## rhombohedral NaBiTi2O6 (BNT) (R3, no. 146), neutral Na-on-Ti antisite (NaTi) (6-fold site), 30-site supercell
r²SCAN results
calculated maximum gap around the Fermi energy: 1.422 eV
calculated gap between the highest occupied and lowest unoccupied levels: 0.026 eV
measured: undoped NaBiTi2O6 (alloy, R3c): band gap = 3.26 eV (diffuse reflectance)

## monoclinic BaCaLiMgZn2 (Pm, no. 6)
PBE results
density of states within about 0.4 eV of the Fermi energy: 0.663 states/eV per atom
alloy formation enthalpy from the Amm2 parent compounds BaCaMg2Zn2 and BaCaLi2Zn2: -3.248 meV atom⁻¹

## LaB6 (Pm-3m), (110) surface, 8.8 Å film
AM05 results
density of states within about 0.2 eV of the Fermi energy: 0.302 states/eV per atom

## trigonal Al3P2As (P3m1, no. 156), neutral Cu at an interstitial site (Cu_{i}), 24-site supercell
PBEsol results
remark: doubtful
net magnetic moment of the simulation cell (spin only): 0.002 μ_B
largest single-site spin moment (m_max): 0.000 μ_B

## InGa2N3 (P63mc), Ti substituting for In, 1 in 6
PBE results
remark: doubtful: it includes the strain energy of another functional's geometry
ΔE_sub: -3.0 eV

## rhombohedral ScSbSe2Te (R3m, no. 160), atomically thin sheet, 1 monolayer
HSE06 results
calculated electronic band gap: 1.0 eV

## MgCd3O4 (Amm2), (010) surface, 13.0 Å film
optB88-vdW results
remark: doubtful: it includes the strain energy of another functional's geometry
specific surface energy: 1.0 J/m²

## rocksalt lead monotelluride, (110)-oriented surface, 11.4 Å thick layer
LDA results
remark: doubtful: it includes the strain energy of another functional's geometry
specific surface energy: 0.5 J/m²

## hexagonal yttrium scandium aluminum oxide (Y2ScAlO6) (P-6m2, no. 187)
MACE-MPA-0 (machine-learned potential) results
lowest zone-center optical phonon frequency (negative if imaginary): 100.4 cm^-1

## tetragonal RhPt intermetallic (P4/mmm, no. 123), (110)-oriented surface, 5.8 Å thick layer
PBEsol results
density of states within about 0.2 eV of the Fermi energy: 1.841 states/eV per atom

## monoclinic aluminum hafnium zirconium carbide (Al4HfZrC5) (Cm, no. 8), Hg dopant on an Al site (HgAl) (site 1 of 4), on 1 of 12 sublattice sites
PBE results
lattice constant a: 5.817 Å
b: 3.358 Å
c-axis lattice parameter: 14.07 Å
average distance from the impurity site to the 4 nearest atoms: 2.268 Å
ΔV/V (per-atom volumes): 2.767 %

## TaNbWS6 (Cm)
optB88-vdW results
remark: doubtful
density of states within about 0.2 eV of the Fermi energy: 0.248 states/eV per atom